We ran r²SCAN on La2Ni5C3 (P4/mbm, no. 127) and found that its average volume per atom is 13.8 Å^3/atom. As measured, it has a volume of 13.98 Å³/atom (diffraction).
When LaCuPb (P63mc, no. 186) is calculated with r²SCAN, the average volume per atom is 25.4 Å^3/atom.